Formula, Symmetry, Case, Method, Result, observed
NdMg4Ga2, P42/mnm, (201) surface, r2SCAN, specific surface energy 0.9 J/m^2, -
CdZnTeS, R3m, -, r2SCAN+rVV10, incompressibility 57 GPa, -
Cu3HfTe4, Pmc2_1, -, rev-vdW-DF2, volume per atom 25 Å^3/atom, -
Ti5GeSb2, I4/mcm, -, r2SCAN, shear modulus μ 71 GPa; Young's modulus of elasticity 180 GPa, -
PdSnF6, R-3, temperature: 300, Boltzmann equation in the hybrid HSE06, average fractional linewidth Γ/ω at T = 300 K from the HSE06 phonon BTE 4.00 %; off-diagonal share of the lattice thermal conductivity at 300 K in an HSE06 BTE calculation 8.25 %, -
Na2SnS3, Cmc2_1, -, r2SCAN, volume per atom 27 Å^3/atom, -
CsAgZrTe3, P2_1/m, -, r2SCAN+rVV10, shear modulus μ 13 GPa; Young's modulus of elasticity 33 GPa, -
melilite-type Y2Be2GeO7, -, -, r2SCAN, ρ 4.83 g/cm^3; formation energy ΔE_cp relative to the most competing phases -20 meV/atom; cohesive energy of the solid 6.43 eV atom⁻¹, -
AgSbS, Pnma, -, r2SCAN+rVV10, heat of formation -0.1 eV atom⁻¹, -
Mg2PN3, Cmc21, -, HSE06, calculated band gap E_g 5.1 eV, "band gap 5.0 eV (powder, diffuse reflectance)"
wurtzite-derived CdGeN2, -, -, "AMSET without the carriers' screening of phonons (r2SCAN's bands fitted to HSE06's, with spin-orbit coupling)", AMSET n-type conductivity at 600 K for n = 10¹⁹ cm⁻³ 132 S/cm, -
Zr3AlO, Cmcm, (0 1 0) facet, r2SCAN, specific surface energy 1.6 J/m^2, -
InGeTe3, R-3, "temperature: 600, bands: hse06, carriers: electrons, doping: 19", r2SCAN's bands fitted to HSE06's (with spin-orbit coupling), "energy gap E_g of the band structure used, at the HSE06+SOC level 0.95 eV", -
Ag2SO3, P2_1/c, -, r2SCAN, static dielectric constant ε_0 10, -
antiperovskite La3AlN, Pm-3m, (100) surface, r2SCAN, specific surface energy 0.9 J/m^2, -
Mg2VN3, Cmc21, "temperature: 300, mass of: Mg, mass: 112.5", "Boltzmann equation in r2SCAN, with Mg's mass set to 112.5", "coherence fraction κ_C/(κ_P + κ_C) at 300 K from r2SCAN BTE calculations with one element's mass modified 0.93 %; Γ_4ph/Γ_total of heat-carrying phonons at 300 K (r2SCAN, BTE, mass of one element changed) 3.4 %; κ-weighted median phonon MFP at 300 K with mass substitution on one element (Boltzmann transport, r2SCAN meta-GGA) 168.3 nm; BTE-calculated LTC along the a axis at 300 K using r2SCAN with one element assigned a different mass 17.04 W/(m K); r2SCAN lattice thermal conductivity κ_lat in the b direction at 300 K from the Boltzmann transport equation with one element's mass altered 19.09 W/(m K); lattice thermal conductivity along the c axis at 300 K (BTE, r2SCAN, one element's mass modified) 19.47 W/(m K)", -
BiRhTe, P213, -, HSEsol, heat of formation -0.6 eV atom⁻¹, -
SrIrGe3, I4mm, -, r2SCAN, heat of formation -0.6 eV atom⁻¹, -
Mg2GaPN4, Pc, -, the Bethe-Salpeter equation for an X-ray absorption spectrum (on r2SCAN's bands), Bethe–Salpeter P 1s photoabsorption cross section at the lowest-energy peak 0.67 Mb, -
Ba2CuSn3, Fmmm, -, r2SCAN, incompressibility 42 GPa, -
MgCdZn2Te4, I-42m, -, "at 0 K, r2SCAN+rVV10", largest clamped electro-optic coefficient 4.15 pm/V; clamped Pockels figure of merit n³r maximised over direction 75.3 pm/V; highest ratio of constant-strain n³r to relative permittivity along the field 7.87 pm/V, -
DyFe4Si2, Pnnm, -, r2SCAN, incompressibility 137 GPa, -
LiNb2O5, Cmcm, -, r2SCAN, incompressibility 133 GPa, -
Hf5O2, C2/c, (22-1) surface, r2SCAN, workfunction 3.8 eV, -
K2C2O4, Pbam, -, r2SCAN+rVV10, volume per atom 14 Å^3/atom, volume 14.35 Å³/atom (diffraction)
Co2Al2Si, P-3m1, -, "r2SCAN, from the Fermi surface", mean plasma frequency 5.00 eV, -
Ba3NiTa2O9, P-3m1, -, HSE06, calculated band gap E_g 4.9 eV, -
KAu(SO4)2, C2/c, -, BSE on r2SCAN, S K-edge linear dichroism 0.88 Mb; BSE core-exciton binding energy of the first S K-edge peak -2.4 eV, -
Cd4MnTe5, I-4, -, HSE06, calculated E_g^dir 1.87 eV; bandgap calculated with spin–orbit coupling (SOC) 1.65 eV, "Cd0.8Mn0.2Te (alloy, F-43m): band gap 1.9 eV (0 K, band-edge photoluminescence); Cd4MnTe5 (alloy, F-43m): band gap 1.72 eV (UV-visible-NIR absorption edge)"
BiGaS3, P2_1/m, -, HSE06, calculated band gap E_g 2.1 eV, -
monoclinic Lu2O3, -, -, r2SCAN, volume per atom 13 Å^3/atom, Lu2O3 (I213): volume 14.02 Å³/atom (diffraction)
Mg3MoN4, Pmn2_1, -, r2SCAN, "lattice thermal conductivity κ_a at 300 K from r2SCAN BTE calculations 41.21 W/(m K); b-axis κ_l at T = 300 K obtained by solving the BTE with the r²SCAN functional 34.04 W/(m K); c-axis phonon thermal conductivity κ_ph at T = 300 K (Boltzmann transport equation, r²SCAN meta-GGA) 43.17 W/(m K); κ-weighted median phonon MFP (r2SCAN, BTE, 300 K) 145.9 nm; isotope-pure κ_ph at T = 300 K, averaged over directions (BTE, r2SCAN) 42.51 W/(m K); r2SCAN BTE 4ph share of heat-carrying phonon scattering at T = 300 K 2.5 %", -